NaN3 in R-3m by GW (G0W0@PBEsol) => theoretical band gap 7.46 eV
Ti2TaNbC4 in #123 by optB88-vdW => theoretical band gap 0.00 eV
MgZn2Te3 in I-4m2 by DFT (PBEsol) => theoretical band gap 1.45 eV
Pb2CdTe3 in #164 by r2SCAN meta-GGA => theoretical band gap 0.25 eV
CrMo in #221 by DFT (PBEsol) => theoretical band gap 0.00 eV
RuCuAl in #107, fixed NiCuAl cell by DFT (PBE) => theoretical band gap 0.00 eV
antifluorite Rb2S in Fm-3m by GW (G0W0@PBE) => theoretical band gap 3.58 eV
Li3Al2 in #166 by PBEsol+D3(BJ) => theoretical band gap 0.00 eV
Mg2Si in Fm-3m, -3% uniaxial strain along [001] by r²SCAN+rVV10 => theoretical band gap 0.17 eV; vs observed: unstrained Mg2Si (cubic, Fm-3m): band gap = 0.77 eV
Tl2CdCl4 in I4/mmm, on the lattice of Cs2CdCl4 by HSE06@PBE => theoretical band gap 4.16 eV
antifluorite Li2Se in #225 by GW (G0W0@PBEsol) => theoretical band gap 4.34 eV
C49-TiSi2 by DFT (PBEsol) => theoretical band gap 0.00 eV; vs observed: band gap = 0 eV (C49, metallic, no gap)
CoIr2Al3 in #164 by DFT-LDA => theoretical band gap 0.00 eV
ZnO in F-43m, +2.4% uniaxial strain along [110], other dimensions held by GW (G0W0@PBE) => theoretical band gap 1.71 eV; vs observed: unstrained ZnO (zinc blende, F-43m): band gap = 3.27 eV
Li2CaGeO4 in I-42m, +4.5% biaxial strain in the (001) plane, other dimensions held by HSEsol => theoretical band gap 5.46 eV
MgAgAs-type YAuPb by LAK => theoretical band gap 0.00 eV
MgGeN2 in R-3m, +3% biaxial strain in the (0001) plane by HSE06@PBE => theoretical band gap 3.11 eV; vs observed: MgGeN2 (Pna21): band gap = 4.28 eV (film, optical transmittance)
rock-salt ZrN in #225 by LAK => theoretical band gap 0.00 eV; vs observed: band gap = 0 eV (NaCl type, a metal, no gap)
half-Heusler LiZnAs in F-43m, at 12 GPa by PBEsol+D3 => theoretical band gap 0.90 eV; vs observed: LiZnAs (F-43m) at ambient pressure: band gap = 1.51 eV
MgCN2 in #166 by DFT-LDA => theoretical band gap 3.54 eV
antifluorite Be2C, -0.8% uniaxial strain parallel to [111] by HSE06 hybrid DFT => theoretical band gap 1.91 eV
MgZnSe2 in P3m1, +2% biaxial strain in the (0001) plane by DFT (PBEsol) => theoretical band gap 1.38 eV
B2PN in #8 by GFN1-xTB (tight binding) => theoretical band gap 2.60 eV
SrAlSiH in #156, biaxial ε_∥ = -1.5%, (0001) plane by GW (G0W0@PBE) => theoretical band gap 1.07 eV; vs observed: unstrained SrAlSiH (P3m1): band gap = 0.63 eV (powder, optical absorption)